Computed values

vdW-DF-C09 gives RhSeSO8 [Cm] (at 8 GPa) a maximum atom-resolved spin moment of 0.493 Bohr magnetons.
GGA-PBEsol predicts that MoAs2 (molybdenum diarsenide) [No. 36] (biaxial ε_∥ = +1%, (001) plane) has a mean density of states in a window of roughly ±0.2 eV centred on E_F of 0.205 states/eV per atom, an E(ε) − E(0) of 2.999 meV per atom and a mean biaxial stress (tension positive) of 2.911 GPa.
r²SCAN predicts that ordered Si0.5Ge0.375Sn0.125 [No. 38] (at p = 4 GPa) (remark: doubtful: the gap is so narrow that the bands may be crossed or inverted) has a theoretical direct gap E_g,dir of 0.305 eV.
PET-OMat-S (machine-learned potential) gives La3GeN [No. 221] a G_Hill of 40.64 GPa, a VRH Young's modulus of 102.4 GPa, an elastic constant C11 of 148.9 GPa, an elastic constant C12 of 32.26 GPa, an elastic constant C44 of 31.80 GPa and a Poisson's ratio (Voigt–Reuss–Hill average) of 0.260.
DD-r2SCANH gives C12H14N4O6Cd [No. 2] a theoretical band-gap energy of 5.94 eV.
GGA-PBEsol predicts that perovskite yttrium orthoscandate (uniaxial strain ε = -1% along [001]) has an atomic volume of 12.0 A^3/atom.
DFT-LDA gives Cu2GeTe3 [Imm2] a mean density of states in a window of roughly ±0.2 eV centred on E_F of 0.183 states/eV per atom.
GGA-PBEsol predicts that Fe2CoCuB4 (iron cobalt copper boride) [No. 44] (uniaxial strain ε = -2.4% along [100]) has a net magnetization of 0.17 μB per atom.
evGW0@r2SCAN predicts that MgZn2O3 (magnesium zinc oxide) [No. 156] (uniaxial strain ε = +2.4% along [11-20]) has a theoretical band-gap energy of 3.41 eV. In experiments on MgZn2O3 (alloy, P63mc), the band gap is 3.99 eV (film, optical transmission).
B1WC gives SrSnSe2 (strontium tin selenide) [No. 8] a theoretical band-gap energy of 1.06 eV.
r²SCAN predicts that the Ir-Pt-Cu compound Ir3Pt4Cu [No. 123] has a crystallographic density D_x of 20.43 g/cm^3, an avg. NN distance r_NN of 2.709 Å, a lattice constant a of 2.754 Å, a cell length c of 15.22 Å and an average distance from the Ir site to its 12 nearest neighbors of 2.747 Å.
r²SCAN predicts that the Mn-Fe-Al compound MnFe2Al3 [No. 123] (remark: doubtful: it relaxed to a cell whose proportions differ from the given one's by over 8%) has a net magnetization of 1.24 μB per atom.